Calculated properties

PBEsol run on tetragonal RbCsBr2 (#123) finished: CBM effective mass = 0.32 m_e
PBEsol run on rhombohedral Bi (R-3m), -3% uniaxial strain along [1-100] (remark: doubtful) finished: average DOS within approximately ±0.2 eV of the Fermi level = 0.106 states/eV per atom
PBEsol run on orthorhombic HgZnAu2Ca3Sr3 (#38), under biaxial strain of +2.4% in the (001) plane finished: cell parameter a = 4.450 Å, lattice parameter b = 12.04 Å, lattice constant c = 11.47 Å, ρ = 5.640 g/cm3, average nearest-neighbour interatomic distance = 3.137 Å, d_min(Au–first shell) = 3.044 Å
PBEsol+D3(BJ) run on rhombohedral In2TeSe (#160) finished: V/N = 30.1 Å³/atom
PBE run on rhombohedral In3B2N5 (#160) finished: V/N = 11.9 Å³/atom
SevenNet-0 (machine-learned potential) run on tetragonal Nb2Ta2HfN5 (#107), +1.5% biaxial strain parallel to (001), zero out-of-plane strain finished: energy relative to the unstrained structure = 10.69 meV per atom, mean in-plane normal stress in the tension-positive convention = 9.791 GPa
PBE run on orthorhombic NiCoFe (#44) finished: total magnetic moment per atom = 1.62 μB per atom [experimental value: Fe0.333Co0.333Ni0.333 (alloy, Fm-3m): saturation moment per atom 1.702 μB (5 K, SQUID magnetometry)]
HSE06@PBE run on trigonal Mo2Se3Te (#156) finished: computed bandgap = 0.82 eV [experimental value: Mo2Se3Te (alloy, P63/mmc): optical gap 1.42 eV (1 layer, photoluminescence peak)]
revPBE run on tetragonal Al2PN (#115) finished: computed bandgap = 0.00 eV
GLLB-SC run on monoclinic Zn3Be3S4Se2 (#8), +0.5% strain applied along the [001] axis finished: computed bandgap = 4.46 eV
LDA run on Y2CoGa8 (P4/mmm), +0.8% biaxial strain in the (110) plane finished: V/N = 17.0 Å³/atom
r2SCAN run on tetragonal PbTiBa2O6 (#99) (remark: doubtful: it includes the strain energy of another functional's geometry) finished: E_form = -2.67 eV/atom
PBEsol run on Cu2Sc2S3Se (C2), -1% uniaxial strain along [100] finished: energy relative to the unstrained structure = 0.135 meV per atom
optB86b-vdW run on tetragonal ZnCdO2 (#99), in the CdSnO2 lattice finished: computed bandgap = 0.00 eV
GLLB-SC run on cubic Bi2O3 (bismuth oxide) (#227) finished: CBM effective mass = 0.62 m_e
SCAN run on trigonal Al3GaB2N6 (#156) finished: V/N = 9.1 Å³/atom
SevenNet-l3i5+D3(BJ) (machine-learned potential) run on trigonal Sn3S5Se (#156), -1.5% strain applied along the [0001] axis finished: V/N = 22.9 Å³/atom
r2SCAN run on HfTiN2 (C2/m), R-3m order finished: V/N = 10.6 Å³/atom
MACE-MPA-0 (machine-learned potential) run on zinc-blende CdS (F-43m) finished: V/N = 26.3 Å³/atom [experimental value: volume 24.81 Å³/atom (diffraction)]
PBEsol run on monoclinic Al7Ru (#12), at 3 GPa finished: V/N = 14.7 Å³/atom
PBEsol run on orthorhombic RhRu2YSi2 (#65) finished: V/N = 15.8 Å³/atom
MACE-MPA-0 (machine-learned potential) run on orthorhombic W2GeSi3 (#38), -1% strain applied along the [100] axis finished: V/N = 13.8 Å³/atom
SevenNet-0 (machine-learned potential) run on monoclinic In2Sc2YN5 (#8), +2% biaxial strain parallel to (001), zero out-of-plane strain finished: energy relative to the unstrained structure = 11.53 meV per atom, mean in-plane normal stress in the tension-positive convention = 6.916 GPa
PBE run on rhombohedral CaSr (#166) (remark: doubtful: it includes the strain energy of another functional's geometry) finished: E_form = 0.03 eV/atom
r2SCAN run on trigonal magnesium antimonide finished: cell parameter a = 4.567 Å, lattice constant c = 7.244 Å, ρ = 4.016 g/cm3, average nearest-neighbour interatomic distance = 2.879 Å, d_min(Sb–first shell) = 2.821 Å, distance from Sb to its farthest first-shell neighbor = 3.113 Å [experimental value: a = 4.58, c = 7.24 Å (La2O3 type), density 4.088 g/cm³ (α)]
PBE run on tetragonal Zr2LaNaO6 (#123) finished: ρ = 5.200 g/cm3, average nearest-neighbour interatomic distance = 2.223 Å, cell parameter a = 4.102 Å, lattice constant c = 8.356 Å, mean distance between the zirconium site and the 6 closest atoms = 2.078 Å
PET-MAD-S 1.6 (machine-learned potential) run on trigonal TiZrHfN3 (#156) finished: E_form = -1.94 eV/atom
PBEsol run on monoclinic AlInN2 (#8) finished: V/N = 12.8 Å³/atom
PBE run on trigonal AlInCu2O4 (#164) (remark: doubtful) finished: mean high-frequency relative permittivity = 5.425
PET-OMat-S+D3(BJ) (machine-learned potential) run on rhombohedral ScSbSTe2 (#160), in the InSbSTe2 lattice finished: single-crystal elastic constant C44 = 22.90 GPa, Poisson's ratio νH in the Hill approximation = 0.264
Stillinger-Weber (force field) run on trigonal Zn8S7Se (#156), under biaxial strain of -0.75% in the (0001) plane finished: V/N = 20.0 Å³/atom
HSE06 run on tetragonal lead titanate (#99) finished: computed bandgap = 2.89 eV